Simulation summary

At the GW (G0W0@HSE06) level, NbFeSb (F-43m) (-3% biaxial strain in the (001) plane, other dimensions held) shows a theoretical electronic band gap of 0.28 eV. As measured, unstrained NbFeSb (F-43m) has a band gap of 0.41 eV (room-temperature FTIR reflectance).